Simulation summary

* Co2NiPd2 in R3m: PET-OMat-S (machine-learned potential) lowest optical phonon at the zone centre (negative if imaginary) 66.41 cm⁻¹
* BiSe4Ta in P2/m: PBE+D3(BJ) mean distance from the Se site to its 3 nearest neighbours 2.743 Å
* Ca2SnO4 in Pbam: r2SCAN meta-GGA theoretical smallest direct gap 3.528 eV; vs experiment: band gap 5.05 eV
* LuO7ScSi2 in C2, +5.4% shear deformation between [010] and [001]: r2SCAN meta-GGA (remark: doubtful) hole mass (harmonic mean over directions) 2.859 m_e
* NiPt in P-6m2, ε = +3.6% along [0001], all other strain components zero: DFT-LDA density of states within about 0.2 eV of the Fermi level 1.825 states/eV per atom, mean Fermi velocity 2.417 10⁵ m/s, spin polarisation near the Fermi level -73.79 %, largest spin moment on one atom 0.773 μB, uniaxial stress, positive in tension 12.52 GPa; vs experiment: unstrained Ni0.5Pt0.5 (alloy, Fm-3m): ordered moment 0.28 μB (for Ni, magnetic diffuse neutron scattering)
* NbO2 (niobium(IV) oxide) in Pa-3: r2SCAN meta-GGA density of states within about 0.4 eV of the Fermi level 0.777 states/eV per atom
* Co2IrTa in P4/mmm: DFT (PBE) lattice constant a 3.763 Å, lattice constant c 3.713 Å, density 15.51 g/cm³, mean distance to the nearest neighbour 2.643 Å, shortest distance from Ta to its first shell of neighbours 2.643 Å, longest distance from Ta to its first shell of neighbours 2.661 Å
* TiSeTe in P-3m1: DFT (PBE) (remark: doubtful: it includes the strain energy of another functional's geometry) formation energy -0.8 eV per atom
* Hf3S5Se, sheet: SCAN theoretical band gap 1.4 eV
* AsGa2P in P3m1: CHGNet 0.3.0 (machine-learned potential) volume 22 Å³ per atom
* HfN2V in P-6m2: DFT (PBEsol) formation energy -1.5 eV per atom
* CdZrTa2O8 in Cm: SevenNet-0+D3(BJ) (machine-learned potential) lowest optical phonon at the zone centre (negative if imaginary) 74.07 cm⁻¹
* SSeSn3Te in P3m1: DFT (PBEsol) elastic constant C44 51.04 GPa, Poisson's ratio (Hill average) 0.256, longitudinal speed of sound in a polycrystal 3.965 km/s, transverse speed of sound in a polycrystal 2.271 km/s, elastic Debye temperature 250.8 K
* CdSSe3Zn3 in R3m, ε = +2% along [1-100], all other strain components zero: PBE0@PBE theoretical band gap 2.7 eV
* MnTiO3 in R3c, -1.5% biaxial strain in the (0001) plane: rigid-ion Morse (force field) energy relative to the unstrained cell 5.686 meV/atom, mean in-plane stress, positive in tension -5.703 GPa
* EuGe2Ni2 in I4/mmm, under uniaxial strain of -1.5% in the [110] direction: DFT (PBE) magnetic moment 1.4 μB per atom
* LiBiO3 (lithium bismuthate) in R3c: LAK (remark: doubtful: it includes the strain energy of another functional's geometry) formation energy -1.4 eV per atom
* Pb4SSeTe2 in Pm, 0.5 GPa: DFT (PBEsol) hole mass (harmonic mean over directions) 0.344 m_e
* CoFe2Ga in Fm-3m: SevenNet-l3i5 (machine-learned potential) volume 12 Å³ per atom; vs experiment: volume 11.99 Å³/atom (diffraction)
* AuSbAsCl in P3m1, at 6 GPa: PBE+D3(BJ) volume 21 Å³ per atom
* Co6FePt in P4/mmm: MACE-MPA-0 (machine-learned potential) lowest optical phonon at the zone centre (negative if imaginary) 108.4 cm⁻¹
* CdMg2O6Zn3 in P3m1, (11-20)-plane biaxial strain: +2.4%: r2SCAN+D4 hole mass (harmonic mean over directions) 1.166 m_e
* As2BiGa2In in P3m1: PET-OMAD-S (machine-learned potential) formation energy -0.1 eV per atom
* AlN5Sc4 in R-3m, under uniaxial strain of -0.5% in the [11-20] direction: DFT (PBE) mean transverse strain 0.106 %